DFT results

Calculations on L10 TiRh ((001) plane strained biaxially by +2%) with AM05 yield a theoretical E_gap of 0.00 eV. Experimentally, unstrained TiRh (phase not stated) has a band gap of 0 eV (a metal, no gap).

With TPSS, we obtain for hexagonal ZrMoN2 [P-6] an atomic volume of 11.8 Å^3/atom.

Calculations on orthorhombic Mo2IrPt5 [Amm2] ((001) plane strained biaxially by +2%) with DFT (LDA) yield a theoretical E_gap of 0.00 eV.

Calculations on tetragonal Ag5Zn2 [I4/mmm] with MACE-MPA-0 (machine-learned potential) yield a B0 of 77 GPa.

Calculations on monoclinic C14H8O2 [P21/c] with HSE12 yield a theoretical smallest direct gap of 3.933 eV and a hole eff. mass (directional harmonic avg.) of 3.414 m_0.

With DFT-HSE06, we obtain for Ga3BP4 [P-4m2] (P-4m2 order) a theoretical E_gap of 1.40 eV.

Calculations on trigonal V2Pt3S4Se6 [P3m1] ((0001) plane strained biaxially by +0.75%) with PBEsol+DMFT yield a largest screened d-shell local moment in the paramagnetic phase of 1.468 μB, an instantaneous d-shell moment (maximum over sites) of 2.129 μB and a m*/m_band of 2.324.

With r2SCAN+D3(BJ), we obtain for orthorhombic AgGaSe2 [Ibam] a theoretical E_gap of 1.29 eV. When AgGaSe2 (I-42d) is measured, the band gap is 1.8 eV (powder, optical band gap).

Calculations on tetragonal Ta5Re3 [P4/mmm] with DFT-HSE06 yield an electronic DOS in a window of about ±0.2 eV centered on the Fermi energy of 0.223 states/eV per atom.

Calculations on tetragonal ScCo2Ga2 [I4/mmm] with MGGAC yield an electronic DOS in a window of about ±0.2 eV centered on the Fermi energy of 0.569 states/eV per atom.

Calculations on La2NiHfO6 [R-3] with HSEsol (remark: not the ground state) yield a maximum spin magnetic moment on a single atom of 1.740 μB.

With DFT-HSE06, we obtain for trigonal Li2ThBi2 [P-3m1] an atomic volume of 28.2 Å^3/atom.

Calculations on monoclinic SrGe2Br6 [C2/m] with DFT (LDA) yield a theoretical E_gap of 2.29 eV.

With PET-OMat-S (machine-learned potential), we obtain for ZrTe [P63mc] a ΔE relative to I41md of 543.8 meV per atom.

With MS2, we obtain for trigonal CsYCdCl6 [P312] (remark: doubtful: it includes the strain energy of another functional's geometry) a ΔEf of -2.02 eV per atom.

With DFT-HSE06, we obtain for rhombohedral Y3MoS6 [R-3] (remark: not the ground state) a net magnetization of 0.30 μB per atom.

Calculations on hexagonal BaNi2Si [P63/mmc] with DFT (LDA) yield an electronic DOS in a window of about ±0.2 eV centered on the Fermi energy of 0.768 states/eV per atom.

Calculations on rhombohedral ZrWTi3C5 [R3m] with PET-MAD-S 1.6 (machine-learned potential) yield a lowest q = 0 optical phonon frequency ν_opt (minus sign if imaginary) of 64.59 cm-1.

With PBEsol+DMFT, we obtain for trigonal CaMnWO6 [P312] a largest screened d-shell local moment in the paramagnetic phase of 2.953 μB and an instantaneous d-shell moment (maximum over sites) of 3.155 μB.

Calculations on rhombohedral MgPb5Se6 [R32] with DFT (LDA) yield a theoretical smallest direct gap of 1.056 eV.

With SevenNet-0 (machine-learned potential), we obtain for hexagonal ScCo2C [P6222] (-1.2% uniaxial deformation along [1-100]) an E_strained − E_unstrained of 0.430 meV per atom and an applied uniaxial stress (σ > 0 for tension) of -1.004 GPa.

Calculations on trigonal Y2Co4In3 [P-3m1] with DFT-PBEsol yield an atomic volume of 16.9 Å^3/atom.

Calculations on orthorhombic YHfNO2 [I212121] (under an applied pressure of 10 GPa) with PET-OMat-S+D3(BJ) (machine-learned potential) yield an atomic volume of 12.4 Å^3/atom.

With DFT (LDA), we obtain for MnAl6Sn2 [P-62m] an electronic DOS in a window of about ±0.2 eV centered on the Fermi energy of 0.293 states/eV per atom, a spin polarization ratio near the Fermi energy of -0.51 % and a maximum spin magnetic moment on a single atom of 0.684 μB.